VF4 (P21/c): theory against experiment

Formation energy: calculated: r2SCAN+U+rVV10 -2.982 eV/atom; r2SCAN+U -2.986 eV/atom; DFT (r2SCAN) -3.107 eV/atom; r2SCAN+rVV10 -3.134 eV/atom; r2SCAN+D3(BJ) -3.083 eV/atom; r2SCANh -3.192 eV/atom; PBE+D3(BJ) -2.708 eV/atom | experiment: -335.4 kcal/mol, or -2.909 eV/atom (formation enthalpy, 298 K); -1343 kJ/mol, or -2.784 eV/atom (formation enthalpy, 298 K); -1340 kJ/mol, or -2.778 eV/atom (formation enthalpy); -1412 kJ/mol, or -2.927 eV/atom (formation enthalpy, 298 K, tabulated standard value)
Cohesive energy: calculated: DFT (r2SCAN) 4.74 eV/atom; r2SCAN+rVV10 4.83 eV/atom | experiment: 4.63 eV per atom (heats of formation)
Density: calculated: r2SCANh 3.3 g/cm³; DFT (r2SCAN) 3.3 g/cm³; r2SCAN+U+rVV10 3.49 g/cm³; r2SCAN+U 3.3 g/cm³; r2SCAN+rVV10 3.5 g/cm³; r2SCAN+D3(BJ) 3.486 g/cm³ | experiment: 3.15 g/cm³ (293 K, pyknometry)